DFT results

With MACE-MPA-0 (machine-learned potential), we obtain for MgGeSi2O7 (C2) a volume of 10.7 Å³/atom.
Calculations on YSc4GaN6 (No. 65) (+1.6% biaxial strain in the (010) plane) with r2SCAN+rVV10 yield a volume of 11.9 Å³/atom.
With PBEsol, we obtain for Fe3Co2Ni (No. 164) a volume of 11.1 Å³/atom.
Calculations on Cd4Se3Te (P3m1) (-3% uniaxial strain along [0001]) with bond-order (force field) yield a volume of 28.7 Å³/atom.
Calculations on Sn6SiO8 (P63mc) with PBE yield a volume of 19.1 Å³/atom. In the lab, it shows a volume of 18.77 Å³/atom (diffraction).
With PBEsol, we obtain for HfZrN2O (No. 8) (+4.5% biaxial strain in the (010) plane) a volume of 12.5 Å³/atom.
With PBEsol, we obtain for HfTiSi2O8 (No. 71) a volume of 9.6 Å³/atom.
Calculations on ordered In0.4Ga0.6P (No. 5) with GFN1-xTB (tight binding) yield a volume of 23.6 Å³/atom.
With PBE, we obtain for CaGa2 (P63/mmc) a volume of 21.8 Å³/atom.
With SevenNet-l3i5 (machine-learned potential), we obtain for ordered CdS0.5Se0.5 (No. 156) (+2.25% biaxial strain in the (0001) plane) a volume of 28.8 Å³/atom.
Calculations on Ni6MgAlC2 (P4/mmm) with PET-OMAD-S (machine-learned potential) yield a volume of 10.6 Å³/atom.
With vdW-DF-C09, we obtain for WSSe (R3m) a volume of 18.7 Å³/atom.
Calculations on NiSi (No. 59) (-1.5% uniaxial strain along [100]) with LDA yield a volume of 10.9 Å³/atom. Experiment gives unstrained NiSi (Pnma) a volume of 12.10 Å³/atom (diffraction).
With WC, we obtain for wurtzite AlSb (P63mc) (-2.25% biaxial strain in the (10-10) plane) a volume of 28.2 Å³/atom. When unstrained AlSb (F-43m) is measured, the volume is 28.86 Å³/atom (diffraction).
Calculations on SnZnSe2 (No. 166) with PBE yield a volume of 23.8 Å³/atom.
Calculations on BiSbSeTe2 (No. 8) with PET-MAD-S 1.6+D3(BJ) (machine-learned potential) yield a volume of 32.0 Å³/atom.